Calculated properties

Crystal	Space group	System	experiment	Functional	Result
LiH₂OCl	Cmcm	-0.75% biaxial strain parallel to (100)	-	DFT-PBE	lowest optical phonon frequency at Γ (imaginary shown as negative) 92.09 cm^-1
ZnCdSSe	P3m1	-	Cd0.5Zn0.5S0.5Se0.5 (wurtzite, P63mc): band gap = 2.43 eV (film, 300 K, optical transmission)	GW (G₀W₀@PBE)	calculated lowest direct band-gap energy E_dir 1.534 eV
HgSnSeTe	-	nanosheet	-	DFT-r2SCAN	calculated lowest direct band-gap energy E_dir 0.416 eV
NiPdPtFe	P2/m	-	-	DFT (LDA)	calculated band gap 0.00 eV
cubic TaPb₂ScO₆	-	-	-	rSCAN	calculated band gap 3.06 eV
Pt₂Sn₂S₇Se	P3m1	-	-	DFT-HSE06	calculated lowest direct band-gap energy E_dir 1.936 eV
Hf₂SiGe	C2/m	same cell size and shape as Ti₂SiGe	-	DFT-r2SCAN	average nearest-neighbour interatomic distance 2.617 Å; average Hf-site bond length (12 nearest neighbors) 2.799 Å
AlGaIn₃As₅	R3m	-	-	DFT-r2SCAN	density 5.175 g/cm^3; average nearest-neighbour interatomic distance 2.528 Å; a 4.195 Å; length of lattice vector c 51.51 Å; average As-site bond length (4 nearest neighbors) 2.573 Å
Pt₄GeSi₃	Pm	-	-	DFT-PBE	V/N 15.8 Å³/atom
monoclinic HfO2	P21/c	-	band gap = 5.8 eV (monoclinic)	DFT-PBEsol	calculated band gap 3.90 eV
rock-salt rubidium hydride	Fm3̄m	-2% biaxial strain parallel to (001)	-	MACE-MPA-0 (machine-learned potential)	energy difference ΔE with respect to the unstrained lattice 2.859 meV/atom; average of the two in-plane principal stresses (tension taken as positive) -0.916 GPa
Ru4GeSi3	R3	-1.5% biaxial strain in the (0001) plane	-	PET-OMAD-S+D3(BJ) (machine-learned potential)	V/N 12.5 Å³/atom